Calculated properties

DFT (r2SCAN) predicts that orthorhombic GeNi [No. 62] has an atomic volume of 13.3 Å3/atom. Measurements on it find a volume of 13.40 Å³/atom (diffraction).
GFN1-xTB (tight binding) predicts that Al3As4Ga [No. 215] has an atomic volume of 22.2 Å3/atom.
PET-OMat-S (machine-learned potential) predicts that Si4TiZr [No. 38] has an atomic volume of 15.6 Å3/atom.
PBE+D3(BJ) predicts that Cd2HgS8Zn5 [No. 6] has an atomic volume of 21.4 Å3/atom.
DFT (r2SCAN) predicts that Br5CdClCs2Pb [No. 47] has an atomic volume of 37.4 Å3/atom.
DFT (r2SCAN) predicts that CrSi2 [No. 181] has an atomic volume of 11.6 Å3/atom. When it is measured, the volume is 12.02 Å³/atom (diffraction).
DFT-PBEsol gives HfMoN2O2 [C2/m] an atomic volume of 13.6 Å3/atom.
DFT-PBEsol predicts that HfO6Sr2Zr [No. 160] has an atomic volume of 14.0 Å3/atom.
DFT (LDA) gives GeSSe [No. 156] an atomic volume of 20.1 Å3/atom.
PET-MAD-S 1.6+D3(BJ) (machine-learned potential) predicts that chalcopyrite CuGaS2 [I-42d] has an atomic volume of 18.3 Å3/atom. Experimentally, it has a volume of 18.72 Å³/atom (diffraction).
PET-OMat-S+D3(BJ) (machine-learned potential) predicts that SSeW [No. 156] has an atomic volume of 18.8 Å3/atom.
DFT-PBEsol gives As2Ru2Sr [No. 139] an atomic volume of 19.0 Å3/atom.